Calculated properties

Q: What does PET-OMat-S (machine-learned potential) give for the In_{Zn} defect (next to 2 Pt and 1 Zn) in orthorhombic Y-Pt-Zn compound Y₂PtZn₃ (Pmm2) (1/24 substitution)?
A: The substitution energy E_sub is 0.27 eV.

Q: What does HSEsol give for the (100) face of tetragonal Sr-Mg-Zn compound SrMg₂Zn₂ (I4/mmm) (6.6 Å thick film)?
A: The density of states within about 0.2 eV of the Fermi energy is 0.533 states/eV per atom.

Q: What does optB88-vdW give for the (101̄0) face of hexagonal Sc-Ir-Ga compound Sc₃IrGa₅ (P6̄2m) (22.8 Å thick film)?
A: The computed energy gap is 0.00 eV.

Q: What does r2SCAN give for La2Pt2Mg (P4/mbm)?
A: The ΔHf is -1.07 eV/atom.

Q: What does r2SCAN give for the (100) surface of Pt8Sb (I4/mmm) (8.4 Å film)?
A: The WF is 5.20 eV.

Task: estimate the r2SCAN result for the P_{C} defect (site 6 of 6) in triclinic GeSi₃C₃Sn (P1) (1/12 substitution).
Answer: density of states within about 0.4 eV of the Fermi energy 0.158 states/eV per atom

Q: What does r2SCAN give for the (110) face of tetragonal Co-Ni compound CoNi₄ (I4/m) (3.9 Å thick film)?
A: The specific surface energy is 2.66 J/m^2.

Q: What does HSE06 give for a neutral Sn vacancy (6-fold site) in SnSTe (Imma) (36-atom cell)?
A: The density of states within about 0.4 eV of the Fermi energy is 0.078 states/eV per atom.

Q: What does HSE06 give for the Bi_{Ga}⁰ defect (12-fold site) in hexagonal Sr-Ga-Bi compound Sr₅Ga₅Bi (P6̄m2) (calculated in a cell of 33 atoms)?
A: The density of states within about 0.4 eV of the Fermi energy is 0.306 states/eV per atom.

Task: estimate the PBEsol result for UIr3B2 (P6/mmm).
Answer: cell length a 5.396 Å and c 3.136 Å
Measurements on it find a = 5.369, c = 3.181 Å (CeCo3B2 type).

Task: estimate the HSE06 result for a (110) surface slab of Co₂ZnSi (cobalt zinc silicide) (about 11 Å thick, orientation given in the ordered crystal's axes, with iron in place of the outermost cobalt).
Answer: computed energy gap 0.00 eV

Task: estimate the PBEsol+D3(BJ) result for tetragonal Cs₂CaCl₂I₂ (I4/mmm).
Answer: frequency of the lowest Γ-point optical mode (negative values denote imaginary frequencies) 31.48 cm^-1

Q: What does PBEsol give for the (100) face of tetragonal CoNi₄Si₁₀ (cobalt nickel silicide) (I4/m) (8.5 Å thick film)?
A: The computed energy gap is 0.00 eV.

Q: What does HSE06 give for the (110) face of tetragonal Ca-Ag-Zn compound Ca₅Ag₄Zn (P4/mmm) (7.8 Å thick film) (remark: doubtful: it includes the strain energy of another functional's geometry)?
A: The specific surface energy is 0.63 J/m^2.

Q: What does PET-MAD-S 1.6 (machine-learned potential) give for the (010) face of monoclinic Mg₂Zn₂S₃Te (Cm) (10.0 Å thick film)?
A: The specific surface energy is 0.42 J/m^2.

Task: estimate the N12-SX result for the (10-10) surface of 2H-CuAlO2 (P63/mmc) (4.9 Å film).
Answer: computed energy gap 2.83 eV

Q: What does PBEsol give for the Se_{Sb} defect (site 1 of 4) in monoclinic Al₆NAsSb₄ (C2) (1/16 substitution)?
A: The substitution energy E_sub is -1.36 eV.

Q: What does optB88-vdW give for the V_{Ge}⁰ defect in hexagonal Sc₄InGeC₂ (P6̄m2) (32-atom simulation cell, with respect to the elemental phases) (remark: doubtful: it includes the strain energy of another functional's geometry)?
A: The defect formation enthalpy ΔHf is 1.68 eV.

Q: What does PBEsol give for a neutral Cl interstitial in MgMnBi2S4Cl2 (C2/m) (30-atom cell, from the pure elements) (remark: not the ground state)?
A: The defect formation enthalpy ΔHf is 0.76 eV.

Task: estimate the BEEF-vdW result for orthorhombic Ag-Au-Cu-Ga compound Ag₃AuCu₂Ga₄ (Amm2).
Answer: density of states within about 0.4 eV of the Fermi energy 0.297 states/eV per atom

Q: What does r²SCAN+rVV10 give for the Si_{As} defect in triclinic Cu₃As₂O₈ (P1̄) (1/4 substitution) (remark: not the ground state)?
A: The net spin magnetisation per cell is 5 Bohr magnetons and the largest atomic spin magnetic moment is 0.721 Bohr magnetons.

Q: What does SevenNet-l3i5 (machine-learned potential) give for cubic RbKNaCuF₆ (F4̄3m)?
A: The GH is 22.70 GPa, the E_Hill is 58.12 GPa, the max. Γ phonon freq. (computed cell) is 501.7 cm^-1, the E_mix (ref. K₂NaCuF₆ and Rb₂NaCuF₆, both Fm3̄m) is 0.995 meV per atom, the VRH Poisson's ratio is 0.280 and the longitudinal sound speed in the polycrystalline material is 4.549 km/s.

Task: estimate the r²SCAN+D3(BJ)-ATM result for tetragonal La₂PdO₂ (lanthanum palladium oxide) (I4/mmm).
Answer: computed minimum direct band gap 0.576 eV

Task: estimate the r2SCAN result for a neutral Pt vacancy (next to 2 Mg, 8 Pt and 2 Sn) in MgPt6Sn (P4/mmm) (32-atom cell).
Answer: mean outward relaxation of the nearest neighbours around the defect -0.051 Å and maximum host-atom displacement 0.152 Å

Q: What does r2SCAN give for the (112̄0) face of hexagonal Sc₂SnN (scandium tin nitride) (P6₃/mmc) (4.9 Å thick film)?
A: The density of states within about 0.2 eV of the Fermi energy is 0.961 states/eV per atom.

Q: What does HSE06 give for the V_{Ag}⁰ defect in monoclinic MgAgF₄ (magnesium silver fluoride) (P2₁/c) (calculated in a cell of 24 atoms)?
A: The density of states within about 0.4 eV of the Fermi energy is 0.124 states/eV per atom.

Q: What does HSE03 give for monoclinic Ti₃Co₂Pd₂As₄ (titanium cobalt palladium arsenide) (Pm)?
A: The density of states within about 0.4 eV of the Fermi energy is 0.380 states/eV per atom.

Q: What does HISS give for the (110) face of cubic Zn-In-Sn compound ZnInSn (F4̄3m) (4.6 Å thick film)?
A: The WF is 4.23 eV.

Task: estimate the HSE06 result for the (100) face of tetragonal Ba-Mn-Bi compound BaMn₂Bi₂ (I4/mmm) (9.1 Å thick film) (remark: not the ground state; doubtful: it includes the strain energy of another functional's geometry).
Answer: specific surface energy 0.73 J/m^2

Q: What does PBEsol give for the N_{P} defect in a sheet of CrPO₅ (1/4 substitution)?
A: The E_vac − E_CBM is 5.66 eV.

Task: estimate the PBEsol result for Pt substituting for Zn in Zn2PN3 (Cmc21) (1 in 12) (remark: doubtful).
Answer: computed maximum gap around the Fermi energy 1.315 eV
When undoped Zn2PN3 (Cmc21) is measured, the band gap is 3.8 eV (powder, 295 K, diffuse reflectance).

Q: What does HSE06 give for the (110) surface of NbWMo3 (I4mm) (8.9 Å film)?
A: The WF is 4.59 eV.